First-principles data

crystal & space group & system & lab value & theory & remark & result \\
\hline
hexagonal CsMnI$_{3}$ & P6$_{3}$/mmc, hexagonal & - & - & r2SCAN+U+rVV10 & - & energy above the convex hull 0.0 meV per atom; theoretical density 4.76 g/cc; energy of formation including the spin-orbit interaction -1.242 eV/atom \\
monoclinic Zr$_{2}$TiSnO$_{8}$ & P2, monoclinic & p-type conduction & - & HSE06 with spin–orbit coupling & - & (S²σ/τ)_max at T = 300 K 17 ×10¹⁰ W/(m K² s); (S²σ/τ)_max at T = 600 K 29 ×10¹⁰ W/(m K² s); (S²σ/τ)_max at T = 900 K 33 ×10¹⁰ W/(m K² s) \\
orthorhombic KP & P2$_{1}$2$_{1}$2$_{1}$, orthorhombic & - & - & r2SCAN and r2SCAN+rVV10 & - & highest linear electro-optical (Pockels) coefficient 0.96 pm/V; max. electro-optic FOM (n³r) 10.4 pm/V; largest electro-optic n³r normalised to the permittivity along the field 1.29 pm/V \\
rhombohedral AlTa$_{3}$(PO$_{4}$)$_{6}$ & R3, rhombohedral & - & - & r2SCAN & signs depend on the cell's orientation & electronic EO coefficient r$_{33}$^el 0.55 pm/V; electronic EO coefficient r$_{11}$^el 0.33 pm/V; electronic EO coefficient r$_{13}$^el -0.22 pm/V; electronic EO coefficient r$_{22}$^el -0.29 pm/V; electronic EO coefficient r$_{51}$^el -0.23 pm/V; electronic EO coefficient r$_{41}$^el 0.00 pm/V \\
tetragonal ZrP$_{2}$S$_{6}$ & P4$_{2}$/m, tetragonal & at 600 K & - & r2SCAN & - & lattice thermal conductivity (k$_{L}$) 1.0 W m-1 K-1; isotopically pure κ$_{ph}$ 1.0 W m-1 K-1; lattice thermal conductivity at a grain size of 100 nm 0.82 W m-1 K-1; lattice thermal diffusivity 0.63 mm²/s; constant-volume heat capacity 1.61 MJ/(m³ K); heat-capacity-weighted mean anharmonic linewidth relative to frequency (%) 5.3 \\
δ-SrSiO$_{3}$ & - & at 300 K & - & r2SCAN & - & lattice thermal conductivity (k$_{L}$) 2.4 W m-1 K-1; isotopically pure κ$_{ph}$ 2.4 W m-1 K-1; lattice thermal conductivity at a grain size of 100 nm 1.8 W m-1 K-1; lattice thermal diffusivity 1.2 mm²/s; constant-volume heat capacity 2.03 MJ/(m³ K); heat-capacity-weighted mean anharmonic linewidth relative to frequency (%) 2.2 \\
trigonal SrMn$_{2}$F$_{6}$ & P$\bar{3}$1m, trigonal & at 300 K & - & r2SCAN+U & - & lattice thermal conductivity along the a axis 3.3 W m-1 K-1; lattice thermal conductivity κ$_{l}$ in the b direction 3.3 W m-1 K-1; κ$_{ph}$ ∥ c 2.6 W m-1 K-1 \\
triclinic As$_{2}$Te$_{2}$S & P$\bar{1}$, triclinic & - & - & r2SCAN+rVV10 and r2SCAN & - & frequency of the strongest IR mode 358 1/cm; highest infrared intensity among the vibrational modes 257 km/mol; total infrared intensity 782 km/mol; highest longitudinal-optic (LO) polar mode frequency 370 1/cm \\
monoclinic ordered ZrTe$_{0.5}$S$_{1.5}$ & C2/m, monoclinic & at 300 K & - & r2SCAN+rVV10 & - & lattice thermal conductivity along the a axis 2.1 W m-1 K-1; lattice thermal conductivity κ$_{l}$ in the b direction 9.0 W m-1 K-1; κ$_{ph}$ ∥ c 5.9 W m-1 K-1 \\
orthorhombic CaGe$_{2}$O$_{5}$ & Pbam, orthorhombic & at 300 K & - & r2SCAN & - & upper cut-off frequency enclosing 50% of the integrated spectral thermal conductivity κ(ω) for 100 nm grains 100 1/cm; upper cut-off frequency enclosing 90% of the integrated spectral thermal conductivity κ(ω) for 100 nm grains 274 1/cm \\
C4H4O4N2 & P21/c & - & - & r2SCAN+rVV10 & - & C-projected mean phonon frequency 825 1/cm; H-projected mean phonon frequency 1660 1/cm; O-projected mean phonon frequency 459 1/cm; N-projected mean phonon frequency 894 1/cm \\
orthorhombic Ag$_{3}$PO$_{4}$ & Pmn2$_{1}$, orthorhombic & - & - & r2SCAN & - & frequency of the strongest IR mode 941 1/cm; highest infrared intensity among the vibrational modes 1050 km/mol; total infrared intensity 4193 km/mol; highest longitudinal-optic (LO) polar mode frequency 1049 1/cm \\
chalcopyrite MgSnP$_{2}$ & - & - & - & r2SCAN & signs depend on the cell's orientation & piezoelectric stress constant (e$_{14}$) 0.11 C/m²; piezoelectric stress constant (e$_{36}$) 0.12 C/m² \\
rhombohedral Ba$_{6}$SnNb$_{4}$O$_{18}$ & R$\bar{3}$m, rhombohedral & - & - & r2SCAN & - & lattice vibrational free energy at 50 K 57 meV per atom; lattice vibrational free energy at 100 K 55 meV per atom; lattice vibrational free energy at 200 K 43 meV per atom; lattice vibrational free energy at 298 K 23 meV per atom; lattice vibrational free energy at 600 K -77 meV per atom; lattice vibrational free energy at 1000 K -266 meV per atom \\
monoclinic NaGeTaO$_{5}$ & C2/c, monoclinic & at 300 K & - & r2SCAN & - & lattice thermal conductivity (k$_{L}$) 2.5 W m-1 K-1; isotopically pure κ$_{ph}$ 2.5 W m-1 K-1; lattice thermal conductivity at a grain size of 100 nm 2.2 W m-1 K-1; lattice thermal diffusivity 1.0 mm²/s; constant-volume heat capacity 2.44 MJ/(m³ K); heat-capacity-weighted mean anharmonic linewidth relative to frequency (%) 4.8 \\
BaPtO3 & #186 & - & - & r2SCAN & signs depend on the cell's orientation & linear electro-optic coefficient r$_{33}$ 1.10 pm/V; linear electro-optic coefficient r$_{13}$ 1.04 pm/V; linear electro-optic coefficient r$_{51}$ 0.66 pm/V \\
monoclinic Te$_{3}$Se$_{4}$ & C2/m, monoclinic & - & - & r2SCAN with spin–orbit coupling & The undoped crystal's own electrons and holes change the coefficient by 10 μV/K or more up to 10²¹ per cm³ at 300 K, up to 10²¹ at 600 K and up to 10²¹ at 900 K, and the second set's often at heavier doping and lower temperature too. Those values, of which some even have their sign reversed, hang on the overlap, and on giving electrons and holes the same relaxation time. r2SCAN can close a real gap. HSE06 gives these bands no gap & intrinsic thermopower at 300 K with a scattering rate proportional to the density of states -7 μV K⁻¹; intrinsic thermopower at 600 K with a scattering rate proportional to the density of states -4 μV K⁻¹; intrinsic thermopower at 900 K with a scattering rate proportional to the density of states -4 μV K⁻¹ \\
monoclinic Cs$_{3}$LaY$_{2}$S$_{6}$ & C2/m, monoclinic & - & - & r2SCAN+rVV10 & - & rms atomic displacement of cesium per Cartesian direction at 0 K 0.046 Å; rms atomic displacement of lanthanum per Cartesian direction at 0 K 0.037 Å; rms atomic displacement of yttrium per Cartesian direction at 0 K 0.040 Å; rms atomic displacement of sulfur per Cartesian direction at 0 K 0.053 Å \\
YPt2B & P6222 & - & - & r2SCAN & - & a-axis CTE at 300 K 9.5 ppm/°C; coefficient of linear thermal expansion (CLTE) parallel to b at 300 K 9.5 ppm/°C; c-axis CTE at 300 K 3.6 ppm/°C \\
cubic MgSc$_{2}$O$_{4}$ & Fd$\bar{3}$m, cubic & at 600 K & - & r2SCAN & - & median mean free path of heat carriers 46 nm; median heat-carrier speed 4.5 km s⁻¹; median relaxation time of heat-carrying phonons 9.2 ps \\
rhombohedral Gd$_{7}$O$_{12}$ & R$\bar{3}$, rhombohedral & - & - & r2SCAN & - & arithmetic mean of the phonon frequencies 262 1/cm; Debye temperature θ$_{D}$ from the average phonon frequency 503 K; largest gap in the vibrational density of states (VDOS) 38 1/cm; zero-point vibrational energy (ZPVE) 48.8 meV per atom; heat capacity per unit mass at constant volume and 298 K 0.314 J/(g K) \\
monoclinic RbGdW$_{2}$O$_{8}$ & C2/c, monoclinic & - & - & r2SCAN & - & rms atomic displacement of rubidium per Cartesian direction at 298 K 0.104 Å; rms atomic displacement of gadolinium per Cartesian direction at 298 K 0.070 Å; rms atomic displacement of tungsten per Cartesian direction at 298 K 0.064 Å; rms atomic displacement of oxygen per Cartesian direction at 298 K 0.088 Å \\
orthorhombic CrH$_{2}$C$_{4}$PO$_{4}$ & Cmce, orthorhombic & - & - & r2SCAN+rVV10 & - & frequency of the highest phonon mode 2472 1/cm; arithmetic mean of the phonon frequencies 678 1/cm; Debye temperature θ$_{D}$ from the average phonon frequency 1300 K; largest gap in the vibrational density of states (VDOS) 814 1/cm; zero-point vibrational energy (ZPVE) 126.0 meV per atom; heat capacity per unit mass at constant volume and 298 K 0.930 J/(g K) \\
monoclinic FeSeS & P2$_{1}$/c, monoclinic & - & - & r2SCAN & - & square root of the a-axis mean-square displacement of Fe at 298 K 0.054 Å; RMS atomic displacement (Fe, b axis, 298 K) 0.052 Å; √⟨u_c²⟩ of Fe at 298 K 0.054 Å; square root of the a-axis mean-square displacement of Se at 298 K 0.057 Å; RMS atomic displacement (Se, b axis, 298 K) 0.055 Å; √⟨u_c²⟩ of Se at 298 K 0.057 Å \\
SrMgP3O2N5 & P21/c & - & - & r2SCAN & - & square root of the a-axis mean-square displacement of Sr at 298 K 0.093 Å; RMS atomic displacement (Sr, b axis, 298 K) 0.084 Å; √⟨u_c²⟩ of Sr at 298 K 0.095 Å; square root of the a-axis mean-square displacement of Mg at 298 K 0.077 Å; RMS atomic displacement (Mg, b axis, 298 K) 0.067 Å; √⟨u_c²⟩ of Mg at 298 K 0.083 Å \\
monoclinic Ti(PO$_{4}$)F & C2/c, monoclinic & electrons in the conduction band & - & HSE06 with spin–orbit coupling & - & thermopower at 900 K for a doping level of 1e+18 cm⁻³ -816 μV K⁻¹; thermopower at 900 K for a doping level of 1e+19 cm⁻³ -617 μV K⁻¹; thermopower at 900 K for a doping level of 1e+20 cm⁻³ -419 μV K⁻¹; thermopower at 900 K for a doping level of 1e+21 cm⁻³ -225 μV K⁻¹ \\
Y4SiSe2S & P2/m & - & - & r2SCAN & - & ħω_max 42 meV \\
orthorhombic-I ZrO$_{2}$ & Pbca, orthorhombic & at 300 K & - & r2SCAN & - & 50% quantile of the κ$_{L}$-weighted phonon frequency distribution 96 1/cm; 90% quantile of the κ$_{L}$-weighted phonon frequency distribution 307 1/cm \\
monoclinic Rb$_{2}$KInF$_{6}$ & P2$_{1}$/c, monoclinic & - & Rb2KInF6 (Fm-3m): highest zone-centre phonon 507 cm⁻¹ (Raman scattering) & r2SCAN & without LO-TO splitting & highest optical phonon frequency at Γ 493 1/cm \\
monoclinic SrVO(PO$_{4}$) & C2/c, monoclinic & - & - & r2SCAN+U & - & Sr-projected mean phonon frequency 139 1/cm; V-projected mean phonon frequency 281 1/cm; P-projected mean phonon frequency 636 1/cm; O-projected mean phonon frequency 486 1/cm \\
ZrI2 & Pmn21 & - & - & r2SCAN+rVV10 & - & P$_{s}$ 0.0 μC cm⁻²; upper-bound estimate of the polarization reversal barrier E$_{b}$ 1.1 meV per atom; upper bound on the polar well depth 1.1 meV per atom; excess energy of the non-polar reference phase over the polar crystal 1.1 meV per atom \\
ZrTa2N & P4/nmm & - & - & PBEsol with spin–orbit coupling & - & intrinsic resistivity at 300 K 32.0 μΩ-cm \\